Calculated properties

Task: estimate the r²SCAN result for neutral V_At in KAt (Fm-3m) (32-atom cell).
Answer: theoretical largest gap near EF 2.995 eV and theoretical E_LUMO − E_HOMO 0.125 eV

Q: What does LDA give for a (0001)-oriented surface of Mg3Au2Ag2 (R-3m) (13.4 Å film) (remark: doubtful: it includes the strain energy of another functional's geometry)?
A: The surface formation energy is 1.43 J/m².

Task: estimate the PET-MAD-S 1.6 (machine-learned potential) result for a (010)-oriented surface of TaNb2 (Cmmm) (13.9 Å film).
Answer: surface formation energy 2.36 J/m²

Task: estimate the WC result for neutral Po_Sr in Sr2MgPoO6 (C2/m) (30-atom cell, from the pure elements) (remark: doubtful: it includes the strain energy of another functional's geometry).
Answer: ΔEf 4.48 eV

Q: What does r²SCAN give for a (110)-oriented surface of NbW3 (Fm-3m) (6.7 Å film)?
A: The theoretical energy band gap is 0.00 eV.

Task: estimate the HSE06 result for a (100)-oriented surface of ScAu8Ag2 (C2/m) (14.3 Å film).
Answer: workfunction 4.24 eV

Task: estimate the r²SCAN result for Bi_Si in Cu2SiS3 (Cmc21) (1 in 6).
Answer: energy of substitution 2.25 eV

Task: estimate the HSE06+D3 result for a two-dimensional (2D) nanosheet of HgHI (P1) (1 layer).
Answer: theoretical energy band gap 2.45 eV

Task: estimate the OFR2 result for Lu_Sc (next to 8 Mg and 6 Sc) in CaMg5Sc4 (P4/mmm) (1 in 16).
Answer: near-Fermi-level density of states (DOS, window half-width ≈ 0.4 eV) 1.001 states/eV per atom

Task: estimate the HSEsol result for a sheet of NbMoS2Se2 (Cm) (2 layers).
Answer: near-Fermi-level density of states (DOS, window half-width ≈ 0.2 eV) 0.336 states/eV per atom

Q: What does r²SCAN give for neutral Pt_Ni in Fe2Co2PtNi (P3m1) (36-atom cell, from the pure elements)?
A: The ΔEf is -0.05 eV.

Task: estimate the PBEsol+D3(BJ) result for In2GaP2As (P-3m1).
Answer: near-Fermi-level density of states (DOS, window half-width ≈ 0.4 eV) 0.470 states/eV per atom

Q: What does PET-MAD-S 1.6 (machine-learned potential) give for InAlGa3P3As2 (Cm)?
A: The isotropic shear modulus μ (Hill approximation) is 41.20 GPa, the E_Hill is 103.4 GPa, the max. Γ phonon freq. (computed cell) is 416.6 1/cm, the InAl4P3As2–InGa4P3As2 mixing energy (Imm2 endmembers as reference) is 3.725 meV atom⁻¹, the Voigt-Reuss-Hill Poisson ratio ν_VRH is 0.255 and the Vickers hardness (empirical model) is 6.221 GPa.

Q: What does LDA give for a two-dimensional (2D) nanosheet of Hf2NbTe6 (C2/m) (1 layer)?
A: The workfunction is 4.90 eV.

Q: What does r²SCAN+D3(BJ) give for a neutral S-on-Sn antisite in SnZrNb2S8 (P3m1) (48-atom cell)?
A: The near-Fermi-level density of states (DOS, window half-width ≈ 0.4 eV) is 0.345 states/eV per atom.

Q: What does r²SCANh give for Cd_Sc in SrSc2O4 (Fd-3m) (1 in 8)?
A: The theoretical largest gap near EF is 4.034 eV, the net spin magnetisation per cell is 1 Bohr magnetons and the max. atomic spin moment ms is 0.169 Bohr magnetons.

Task: estimate the r²SCAN result for In_Ti (12-fold site) in Ti5Se4 (I4/m) (1 in 15).
Answer: energy of substitution 2.02 eV

Task: estimate the BLYP result for the (100) surface of La3GaSi (P21/m) (13.7 Å film) (remark: doubtful: it includes the strain energy of another functional's geometry).
Answer: surface formation energy 0.73 J/m²

Task: estimate the HSE06 result for Ag substituting for Sn in alpha-PbO2-type SnO2 (Pbcn) (1 in 8).
Answer: theoretical largest gap near EF 1.432 eV, theoretical E_LUMO − E_HOMO 1.432 eV, net spin magnetisation per cell 1 Bohr magnetons and max. atomic spin moment ms 0.351 Bohr magnetons
When SnO2 (Pbcn) is measured, the band gap is 3.74 eV (film, optical transmission).

Task: estimate the vdW-DF3-opt2 result for AlInB8P6Sb4 (Pm) (remark: doubtful: it includes the strain energy of another functional's geometry).
Answer: InB4P3Sb2–AlB4P3Sb2 mixing energy (R3m endmembers as reference) -2.186 meV atom⁻¹

Q: What does r²SCAN+D4 give for the (010) surface of Al2Cu (P21/m) (9.7 Å film) (remark: doubtful)?
A: The near-Fermi-level density of states (DOS, window half-width ≈ 0.2 eV) is 0.275 states/eV per atom.

Q: What does BLYP+D3 give for NaLi2LaP2 (P-3m1) (remark: doubtful: it includes the strain energy of another functional's geometry)?
A: The heat of formation is -1.17 eV/atom.

Task: estimate the GGA-PBEsol result for a (110)-oriented surface of Al2CO (I-42d) (6.2 Å film).
Answer: surface formation energy 1.83 J/m²

Q: What does SG4 give for Sr2Hg3Al (P-6m2)?
A: The theoretical energy band gap is 0.00 eV.

Task: estimate the HSE06+D3(BJ) result for neutral v_S (next to 1 Mo and 2 Nb) in Nb2MoVS8 (Pmm2) (24-atom cell, from the pure elements) (remark: doubtful: it includes the strain energy of another functional's geometry).
Answer: ΔEf 3.50 eV

Q: What does r²SCAN+rVV10 give for Mo4P3As5 (Cm)?
A: The near-Fermi-level density of states (DOS, window half-width ≈ 0.4 eV) is 0.310 states/eV per atom.

Task: estimate the r²SCAN result for HfZrTa4Mo2C6 (Pm).
Answer: Hf–neighbour distance averaged over the 6 closest atoms 2.283 angstrom and Zr–neighbour distance averaged over the 6 closest atoms 2.298 angstrom

Task: estimate the GGA-PBEsol result for S_Te in RbGdTe4 (P4/nbm) (1 in 16).
Answer: lattice parameter a 6.702 angstrom, unit-cell edge length c 9.067 angstrom, average distance from the dopant site to its 3 nearest neighbors 2.721 angstrom and change in average atomic volume -1.829 %

Task: estimate the vdW-DF-cx result for a (10-10)-oriented surface of TaIrCo (P63/mmc) (3.7 Å film).
Answer: near-Fermi-level density of states (DOS, window half-width ≈ 0.2 eV) 0.928 states/eV per atom

Task: estimate the r²SCAN result for neutral V_F in CsHF (C2/m) (24-atom cell).
Answer: net spin magnetisation per cell 1 Bohr magnetons and max. atomic spin moment ms 0.027 Bohr magnetons

Task: estimate the r²SCAN+SOC result for a (110)-oriented surface of Ta8Zn (I4/mmm) (13.6 Å film).
Answer: workfunction 4.92 eV

Task: estimate the r²SCAN result for Ba2CoZnN (P4/mmm).
Answer: near-Fermi-level density of states (DOS, window half-width ≈ 0.4 eV) 0.596 states/eV per atom